DFT results

With DFT (PBE), we obtain for S-site Cl in tetragonal HgAl2S4 (P-42m) (25% Cl) an a-axis length of 5.176 angstrom, a unit-cell parameter c of 7.217 angstrom, an avg. dopant–NN distance (3 neighbors) of 2.752 angstrom and a volume change per atom of 18.86 %.
With PBE+D3(BJ), we obtain for a sheet of GaTeCl (Pnnm) (1 layer) a m_e* of 0.31 m_0.
With LAK, we obtain for AgInGe2O6 (R-3) (remark: doubtful: it includes the strain energy of another functional's geometry) an E_f of -1.53 eV/atom.
With DFT (r2SCAN), we obtain for a neutral missing N atom (next to 3 Hf and 3 Zr) in trigonal HfZrN2 (P-3m1) (32-atom cell) a mean radial shift ⟨Δr⟩ of the defect's first neighbours (negative if inward) of 0.035 angstrom and a maximum host-atom displacement of 0.059 angstrom.
With r2SCAN+D3(BJ)+SOC, we obtain for the B2 RuAl (1 1 0) surface (8.5 Å film) (remark: doubtful: it includes the strain energy of another functional's geometry) a specific surface energy of 2.84 J m⁻².
With AM05, we obtain for In-site Zr in rh-In2O3 (1 in 12) (remark: doubtful: it includes the strain energy of another functional's geometry) a substitutional energy of -4.20 eV.
Calculations on hexagonal GeSb2Te4 (R-3m) with PET-MAD-S 1.6 (machine-learned potential) yield a volume of 29.9 Å³/atom.
With DFT (PBE), we obtain for hexagonal La3Sc (P63/mmc) a density of states N(E) averaged over approximately E_F ± 0.2 eV of 1.422 states/eV per atom.
With DFT (LDA), we obtain for a neutral missing O atom in tetragonal HfZrO4 (I41/a) (24-atom cell, from the pure elements) an energy of formation of 6.66 eV.
With PBE+rVV10L, we obtain for a neutral missing Zn atom in monoclinic MgZnO2 (C2/m) (48-atom cell) (remark: doubtful: the moment doesn't fit the electron count, so bands are partly filled on this k-mesh) a total spin moment per cell of 1.14 μ_B and a largest local magnetic moment (spin contribution) of 0.085 μ_B.
Calculations on monoclinic MgZnGe2O6 (Cm) with DFT (PBE) yield a m_e* of 0.23 m_0.
Calculations on monoclinic NbSe2 (Cm) with PBE+D3(BJ) (remark: doubtful) yield a density of states N(E) averaged over approximately E_F ± 0.4 eV of 0.705 states/eV per atom.
With r2SCAN+rVV10, we obtain for substitutional B (site 1 of 2) in graphite (C) (P63/mmc) (under +3% of biaxial strain in the (0001) plane, 1 in 48) a substitutional energy of 0.32 eV.
Calculations on monoclinic In2Si2O7 (C2/m) with MACE-MPA-0 (machine-learned potential) yield a volume of 12.4 Å³/atom. Experiment gives In2Si2O7 (C2/m) a volume of 11.89 Å³/atom (300 K, diffraction).
With EAM (force field), we obtain for orthorhombic TaW2 (Fmmm) a volume of 16.4 Å³/atom.
Calculations on hexagonal SrCl2 (P-62m) with DFT (PBEsol) yield a mean electronic dielectric constant ε_∞ of 3.390, a direction-averaged n(0) of 1.841 and an extraordinary minus ordinary refractive index of -0.019. Experiment gives SrCl2 (Fm-3m) a refractive index of 1.65 (at 589 nm). Experiment gives SrCl2 (fluorite, Fm-3m) an electronic permittivity of 2.72 (low temperature).
With r2SCAN+D3(BJ), we obtain for tetragonal In2AsP (P-4m2) an excess enthalpy over a mechanical mixture of F-43m InP and F-43m InAs of 5.545 meV/atom.
With DFT (LDA), we obtain for the (100) surface of GaAl2 (C2/m) (21.0 Å film) (remark: doubtful: it includes the strain energy of another functional's geometry) a specific surface energy of 0.87 J m⁻².
With DFT (PBE), we obtain for the orthorhombic SrHfO3 (0 0 1) surface (Pnma) (8.6 Å film) an ionization potential of 5.72 eV.
Calculations on a 2D form of FeS with DFT (PBEsol) yield a work function Φ of 4.87 eV.
With MS2, we obtain for a sheet of Cd2I3Cl (R-3m) (2 layers) a calculated band-gap energy of 2.44 eV.
With DFT (PBEsol), we obtain for the (001) surface of Co3Se4 (C2/m) (10.6 Å film) a work function Φ of 5.05 eV.
Calculations on the trigonal Ga3AlAs2Sb2 (11-20) surface (P3m1) (8.4 Å film) with DFT (PBE) yield a specific surface energy of 0.39 J m⁻².
Calculations on the rhombohedral KYS2 (11-20) surface (R-3m) (8.1 Å film) with hybrid DFT (HSE06) yield a calculated E_g^dir of 3.537 eV.
With DFT (r2SCAN), we obtain for a neutral missing Cd atom in orthorhombic CdZn2O3 (Cmc21) (24-atom cell, from the pure elements) an energy of formation of 5.00 eV.
With AM05, we obtain for the cubic VC (0 0 1) surface (12.3 Å film) (remark: doubtful: it includes the strain energy of another functional's geometry) a specific surface energy of 1.42 J m⁻². As measured, VC (Fm-3m) has a mean surface energy of 1.35 J/m².
With DFT (PBEsol), we obtain for N-site C in delta-WN (P-6m2) (1 in 18) a substitutional energy of -0.32 eV.
Calculations on the (110) surface of BeZnO2 (I-42d) (4.6 Å film) with DFT (LDA) yield an ionization potential of 6.61 eV.
Calculations on rhombohedral Mn4Si3Ge (R3) with DFT (PBEsol) yield an a-axis length of 6.364 angstrom and a unit-cell parameter c of 7.867 angstrom.
With DFT (r2SCAN), we obtain for the (010) surface of PbZnO2 (P21/m) (5.5 Å film) a ⟨d_NN⟩ of 1.919 angstrom, a geometric slab thickness excluding atomic radii of 3.669 angstrom and a minimum nearest-neighbour distance of 1.755 angstrom.
Calculations on a sheet of In2Ga2SSe3 (Cm) (2 layers) with r2SCAN+D3(BJ) yield a m_e* of 0.17 m_0.
Calculations on the (100) surface of CaPd2Ge2 (I4/mmm) (6.5 Å film) with DFT (LDA) yield a density of states N(E) averaged over approximately E_F ± 0.2 eV of 0.530 states/eV per atom.